MACE-MPA-0 (machine-learned potential) predicts that Mn2FeGe (space group F-43m) has an incompressibility of 138 GPa.

HSE06 predicts that Y6P3TeS2 (space group C2/m) (+1.12% shear strain between [100] and [010]) has a calculated energy band gap of 0.0 eV.

PBEsol predicts that InAl3P3Sb (space group P3m1) has a volume of 24 Å3/atom.

MS-PBEl predicts that Mg4ZnCd3Al4 (space group P-43m) has a formation energy from the elements of 0.1 eV/atom.

r2SCAN gives SrCa2PbTe3Se (space group Pm) (remark: doubtful) a hole effective mass (harmonic mean over directions) of 0.632 m0.

optPBE-vdW predicts that Cd3ZnSe2Te2 (space group R3m) has a volume of 32 Å3/atom.

PBEsol gives LuScCu2O2Te2 (space group P4mm) a hole effective mass (harmonic mean over directions) of 0.408 m0, a G_VRH of 35.04 GPa, a modulus of elasticity (Hill average) of 92.89 GPa, a C11 of 177.3 GPa and a C12 of 52.14 GPa.

rigid-ion Morse (force field) gives Ni2GeO4 (space group Fd-3m) (remark: without LO-TO splitting) a highest-frequency Γ mode without LO–TO splitting of 890 1/cm.

HSE06 gives CsSrCO3F (space group P-6m2) a formation energy from the elements of -2.5 eV/atom.

RS-DDH gives RbSnGaF6 (space group P1) a calculated direct gap Eg,dir of 7.855 eV.

vdW-DF-C09 gives layered hexagonal MgMoN2 (+2% uniaxial strain along [0001]) a volume of 10 Å3/atom. When unstrained MgMoN2 (P63/mmc) is measured, the volume is 9.68 Å³/atom (298 K, diffraction).

PBEsol predicts that Fr2NaAlF6 (space group Fm-3m) has an incompressibility of 41 GPa.

PBEsol gives MgSnPbTe3 (space group Imm2) a formation energy from the elements of -0.5 eV/atom.

r2SCAN+D3(BJ) predicts that In3AlS6 (space group Cm) has a volume of 22 Å3/atom.

rev-vdW-DF2 predicts that Ti2V3CN4 (space group P-6m2) has a formation energy from the elements of -1.1 eV/atom.

HSE06 predicts that MgHgZn2Se4 (space group P-4m2) has a unit-cell parameter a of 4.150 Å, a c of 11.82 Å, a density of 5.477 g cm⁻³, a ⟨dNN⟩ of 2.517 Å, a shortest Mg–neighbor distance in the first coordination shell of 2.569 Å and a maximum distance from Mg to its first-shell neighbors of 2.569 Å.